Computed values

Crystal	Space group	System	Functional	Remark	Result	experiment
Co$_3$Fe	Fm$\bar{3}$m, no. 225	-	MEAM (force field)	-	V/N 11.3 Å³ per atom	-
rhombohedral TiZrCd2O6	R3, No. 146	-	GW (G0W0@PBE)	-	calculated E$_{gap}$ 3.55 eV	-
TaSiC$_2$	R3m, no. 160	-	GGA-PBEsol	-	DOS near E$_F$ (about ±0.4 eV) 0.342 states/eV per atom	-
Ta$_3$HfC$_4$	R$\bar{3}$m, no. 166	P-on-C substitution (PC) (next to 2 Hf and 4 Ta), under +3% of biaxial strain in the (111) plane, 1 in 16	PET-OMat-S (machine-learned potential)	-	substitution energy 1.17 eV	-
Cu2O	Pn-3m	(111) surface, 9.8 Å film	PBE+D3(BJ)	-	IP 4.81 eV	ionisation energy 5.62 eV (cuprite, simple cubic, (111) face, 300 K, photoemission with 6 eV laser light)
In3SbS4	I-43m	-	HSE06@PBE	-	calculated E$_{gap}$ 1.31 eV	-
Al$_3$GaPAs$_3$	Cm, no. 8	(010) slab, 4.0 Å film	SCAN	-	IP 5.88 eV	-
Co$_4$Ti$_4$SbAs$_3$	P$\bar{4}$3m, no. 215	Ta-on-Ti substitution (TaTi) (site 1 of 2), 1 in 8	optB86b-vdW	doubtful: it includes the strain energy of another functional's geometry	substitution energy 1.62 eV	-
GaLiNa$_2$As$_2$	Cmce, no. 64	(110) slab, 13.9 Å film	MACE-MPA-0+D3(BJ) (machine-learned potential)	-	surface formation energy 0.79 J/m^2	-
cubic Na$_3$PS$_4$	-	(001) slab, 6.9 Å film	GGA-PBEsol	-	average nearest-neighbor distance ⟨d$_{NN}$⟩ 2.333 Å; slab thickness between the outermost nuclei 6.131 Å; minimum nearest-neighbour distance 2.041 Å	-
MoWN$_2$	Pmm2, no. 25	-	RPBE	-	DOS near E$_F$ (about ±0.2 eV) 0.522 states/eV per atom	-
MnLaSi	P4/nmm, no. 129	-	revPBE	doubtful: it includes the strain energy of another functional's geometry	formation energy -0.49 eV per atom	-
Na2TaNbO6	R3	-	GGA-PBEsol	-	theoretical density 5.811 g/cc; average nearest-neighbor distance ⟨d$_{NN}$⟩ 2.014 Å; a-axis length 5.489 Å; cell parameter along the c axis 13.66 Å; Na–neighbour distance averaged over the 6 closest atoms 2.496 Å	-
α-quartz SiO$_2$	P3$_2$21, no. 154	neutral O-site vacancy (VO), 27-atom cell, O-rich	GGA-PBE	-	defect formation enthalpy ΔH$_f$ 5.29 eV	-
GaSc$_5$N$_6$	C2/m, no. 12	Cd-on-Sc substitution (CdSc) (site 1 of 3), 1 in 10	r²SCAN	doubtful: it includes the strain energy of another functional's geometry	substitution energy 6.74 eV	-
ZrWS$_2$Te$_2$	P$\bar{6}$m2, no. 187	-	r2SCAN+rVV10	-	DOS near E$_F$ (about ±0.4 eV) 0.501 states/eV per atom	-